With rigid-ion Morse (force field), we obtain for tetragonal SrTiO3 (I4/mcm) (+1% uniaxial strain along [100]) a volume of 12.1 Å³ per atom. Experimentally, unstrained SrTiO3 (I4/mcm) has a volume of 11.84 Å³/atom (diffraction).
Calculations on Sn₇Si (P-43m, no. 215) with r²SCAN yield an energy of formation of 0.06 eV per atom.
Calculations on ScCo₄Au (F-43m, no. 216) with PBEsol yield an energy of formation of -0.21 eV per atom.
Calculations on Pd₅Sn₇ (I4mm, no. 107) with HSE03 yield a calculated band gap of 0.00 eV.
Calculations on Fr₂MnI₄Cl₂ (I4/mmm, no. 139) with PBEsol yield a net moment of 0.36 μB per atom.
With HSE06+D3, we obtain for trifluorosilane (SiHF₃) (Cmc2₁, no. 36) (under 3 GPa) a calculated smallest direct gap of 10.17 eV.
With LDA, we obtain for CV₂ (P-3m1, no. 164) (under uniaxial strain of -1.2% in the [11-20] direction) (remark: without LO-TO splitting) a top optical phonon of 726 cm⁻¹.
With r²SCAN+D3(BJ), we obtain for MgZn5Se6 (Cm) a mean electron mass of 0.14 electron masses.
Calculations on Hf₂Ti₂O (P-3m1, no. 164) (in the unit cell of Hf₂Zr₂O) with HISS yield a density of states within about 0.2 eV of the Fermi level of 0.610 states/eV per atom.
Calculations on tin telluride (SnTe) (Cmc2₁, no. 36) with LDA (remark: doubtful: it includes the strain energy of another functional's geometry) yield an energy of formation of -0.21 eV per atom. When SnTe (Fm-3m) is measured, the formation enthalpy is -61.3 kJ/mol (298 K).
With MACE-MPA-0+D3(BJ) (machine-learned potential), we obtain for ScCuSe₂ (P-3m1, no. 164) (remark: without LO-TO splitting) a top optical phonon of 250 cm⁻¹.
Calculations on SrMg₃Ge₂ (Pn-3m, no. 224) with B3LYP yield a calculated band gap of 0.89 eV.
Calculations on hexagonal Pd2Ge (P-62m) (-3% biaxial strain in the (0001) plane) with MS-B86bl yield a volume of 14.7 Å³ per atom.
Calculations on Ga₄AlP₂As₃ (R3m, no. 160) (biaxial ε∥ = -3%, (0001) plane) with PBEsol (remark: without LO-TO splitting) yield a top optical phonon of 443 cm⁻¹.
Calculations on MgNi3Sc4 (Im-3m) with PET-OMAD-S (machine-learned potential) yield a bulk modulus of 93 GPa.
With r²SCAN, we obtain for rhombohedral beta-CuCNS (remark: without LO-TO splitting) a top optical phonon of 2230 cm⁻¹. Experimentally, it has a highest zone-centre phonon of 2173 cm⁻¹ (3-layer polytype, powder, Raman).
Calculations on ZrHfZn4 (F-43m) (on the lattice of ZrTiZn4) with HSE12s yield a density of states within about 0.2 eV of the Fermi level of 1.092 states/eV per atom.
With HISS, we obtain for Ge₃TaC (Pm-3m, no. 221) a density of states within about 0.4 eV of the Fermi level of 0.538 states/eV per atom.
With LDA, we obtain for Heusler YPd₂In a density of states within about 0.2 eV of the Fermi level of 0.491 states/eV per atom and a mean Fermi velocity of 6.916 10⁵ m/s.
Calculations on Ba₃PdAs₄ (Immm, no. 71) with r²SCAN yield a lowest optical phonon at the zone centre (negative if imaginary) of 52.06 cm⁻¹.
Calculations on WZ aluminum arsenide (under uniaxial strain of +1.2% in the [0001] direction) with PBEsol yield a volume of 23.1 Å³ per atom. As measured, unstrained AlAs (F-43m) has a volume of 22.67 Å³/atom (diffraction).
With r²SCAN, we obtain for ZnCd₃SeS₂Te (Cm, no. 8) a hole mass (harmonic mean over directions) of 0.297 m_e, a highest zone-centre vibration of the computed cell of 269.5 cm⁻¹ and an energy of mixing from Zn4SeS2Te and Cd4SeS2Te in the Cm structure of 27.87 meV/atom.
With HISS, we obtain for Nb₂PtNi (Cmmm, no. 65) a density of states within about 0.4 eV of the Fermi level of 0.455 states/eV per atom.
Calculations on Sr₃Ca₅As₄ (C2, no. 5) ([010], [001] shear strain component = +1.12%) with PBEsol yield a lowest optical phonon at the zone centre (negative if imaginary) of 24.63 cm⁻¹.
With r²SCAN+rVV10, we obtain for PtGaSi (F-43m) a volume of 16.5 Å³ per atom.
With PBEsol, we obtain for RbAgSiF₆ (P312, no. 149) an energy of formation of -2.68 eV per atom.
Calculations on Mg₂ZnCu₃ (R-3m, no. 166) with PBEsol yield a density of states within about 0.2 eV of the Fermi level of 0.388 states/eV per atom, a Drude plasma energy (mean over directions) of 7.512 eV, a Drude plasma energy (in the basal plane) of 7.235 eV, a Drude plasma energy (along c) of 8.038 eV, a resistivity times mean free path, ρλ (mean over directions) of 8.404 10⁻¹⁶ Ω m² and a resistivity times mean free path, ρλ (in the basal plane) of 8.907 10⁻¹⁶ Ω m².
With HSE06, we obtain for LuScNb₂O₈ (Cm, no. 8) (in the unit cell of LuAlNb₂O₈) (remark: without LO-TO splitting) a top optical phonon of 953 cm⁻¹.
With TM, we obtain for TiNbN2 (Pmm2) an energy of formation of -1.38 eV per atom.
With HSE06, we obtain for Rb₂NaInI₃Cl (Pm, no. 6) a volume of 42.4 Å³ per atom.
Calculations on YCd₂SbO₆ (R3, no. 146) with GAM (remark: doubtful: it includes the strain energy of another functional's geometry) yield an energy of formation of -1.67 eV per atom.
Calculations on Na₃BiS₄ (I-43m, no. 217) with PBEsol (remark: doubtful: two programs disagree under PBEsol) yield a static permittivity of 14.2.